{"formula": "orthorhombic NiSi", "sg": "Pmmn, orthorhombic", "case": "(100) slab, film thickness 10.4 Å", "xc": "WC", "density of states within about 0.2 eV of the Fermi level [states/eV per atom]": 0.378}
{"formula": "B1 PbS", "case": "(001) slab, film thickness 5.9 Å", "measured": "PbS (Fm-3m): electron affinity = 4.6 eV (300 K)", "xc": "HSE06@PBE", "electron affinity [eV]": 2.6}
{"formula": "wurtzite InSb", "sg": "P6₃mc, hexagonal", "case": "(101̄0) slab, film thickness 15.9 Å", "measured": "InSb (zincblende, F-43m): electron affinity = 4.59 eV (298 K)", "xc": "PBEsol+D3", "electron affinity [eV]": 4.1}
{"formula": "Sn₂Ge₂SeS₃", "case": "two-dimensional crystal", "xc": "PBE0@PBE", "remark": "doubtful", "electron affinity [eV]": 3.5}
{"formula": "tetragonal GaPO₄", "sg": "I4̄, tetragonal", "case": "(100) slab, film thickness 10.0 Å", "measured": "bulk GaPO4 (P3121): band gap = 7.1 eV", "xc": "HSE06@PBE", "computed smallest direct gap [eV]": 4.977}
{"formula": "rock salt TiN", "sg": "Fm3̄m, cubic", "case": "neutral V_{Ti}, 32-atom simulation cell, Ti-rich chemical potentials", "xc": "PET-OMat-S (machine-learned potential)", "formation energy [eV]": 3.4}
{"formula": "tetragonal ordered Zr₀.₂₅Ti₀.₇₅O₂", "sg": "I4̄2m, tetragonal", "xc": "SevenNet-0 (machine-learned potential)", "remark": "doubtful: the cell and its end members may not have kept one structure", "energy of mixing from ZrO2 and TiO2 in the P42/nmc structure [meV/atom]": -1.653}
{"formula": "triclinic Al₅InAs₆", "sg": "P1, triclinic", "case": "neutral Liᵢ, 24-atom cell, chemical potentials of the pure elements", "xc": "PBEsol", "formation energy [eV]": 0.3}
{"formula": "trigonal BAlN₂", "sg": "P3m1, trigonal", "case": "(112̄0) slab, film thickness 5.7 Å", "xc": "MS2", "electron affinity [eV]": 2.6}
{"formula": "orthorhombic MoNb", "sg": "Cmm2, orthorhombic", "xc": "PET-MAD-S 1.6 (machine-learned potential)", "formation energy [eV/atom]": 0.0}
{"formula": "monoclinic Sn₃Cu₂Au", "sg": "C2/m, monoclinic", "case": "(110) slab, film thickness 8.2 Å", "xc": "PBEsol", "mean distance to the nearest neighbour [Å]": 2.600, "distance between the film's outermost nuclei [Å]": 7.343, "shortest distance between two atoms [Å]": 2.479}
{"formula": "InAlTe3", "sg": "R-3", "case": "(0001) surface, 13.0 Å film", "xc": "PBEsol", "remark": "doubtful", "density of states within about 0.2 eV of the Fermi level [states/eV per atom]": 0.126}
{"formula": "monoclinic Ge₂Si₇C₃", "sg": "Cm, monoclinic", "case": "neutral V_{Si} (site 7 of 7), 36-atom cell, chemical potentials of the pure elements", "xc": "PBE", "formation energy [eV]": 3.0}
{"formula": "rock salt ScN", "sg": "Fm3̄m, cubic", "case": "(110) slab, film thickness 11.1 Å", "xc": "PBEsol", "mean distance to the nearest neighbour [Å]": 2.157, "distance between the film's outermost nuclei [Å]": 9.293, "shortest distance between two atoms [Å]": 2.103}
{"formula": "B1 NaBr", "case": "(001) slab, film thickness 5.9 Å", "xc": "PBE+D3", "ionization energy [eV]": 6.5}
{"formula": "monoclinic ordered Hf₀.₁₂₅Zr₀.₈₇₅N", "sg": "C2/m, monoclinic", "xc": "PET-MAD-S 1.6 (machine-learned potential)", "formation energy [eV/atom]": -2.0}
{"formula": "zinc blende GaN", "sg": "F4̄3m, cubic", "case": "Sn_{Ga}, 1 out of 16", "xc": "PBEsol+D3(BJ)", "remark": "doubtful: it includes the strain energy of another functional's geometry", "substitution energy [eV]": 2.3}
{"formula": "beta-MoSi2", "sg": "P6222", "case": "In substituting for Si, 1 in 18", "xc": "PBE", "remark": "doubtful: it includes the strain energy of another functional's geometry", "substitution energy [eV]": 2.1}
{"formula": "orthorhombic WCoP", "sg": "Pnma, orthorhombic", "case": "(001) slab, film thickness 6.7 Å", "xc": "r²SCAN+rVV10", "remark": "doubtful: it includes the strain energy of another functional's geometry", "surface energy [J/m2]": 3.0}
{"formula": "ScRuP", "sg": "P-62m", "case": "neutral Sc-on-Ru antisite, 27-atom cell", "xc": "PBEsol", "mean outward shift of the defect site's first shell of neighbours [Å]": 0.062, "largest shift of a host atom [Å]": 0.240}
{"formula": "rhombohedral SnGeSeTe", "sg": "R3m, rhombohedral", "xc": "MACE-MPA-0 (machine-learned potential)", "formation energy [eV/atom]": -0.3}
{"formula": "Hf2NbZr2N5", "sg": "C2/m", "xc": "PBE", "density of states within about 0.4 eV of the Fermi level [states/eV per atom]": 0.324}
{"formula": "trigonal ordered Sn₀.₂Si₀.₈C", "sg": "P3m1, trigonal", "case": "Ga_{Si} (site 4 of 4), 1 out of 16", "xc": "SevenNet-0 (machine-learned potential)", "substitution energy [eV]": 1.4}
{"formula": "chalcopyrite AlLiTe₂", "xc": "WC", "computed band gap [eV]": 2.2}